With PBE+D3(BJ), we obtain for zinc(II) oxide a volume per atom of 12.1 A^3/atom. When it is measured, the volume is 11.80 Å³/atom (diffraction).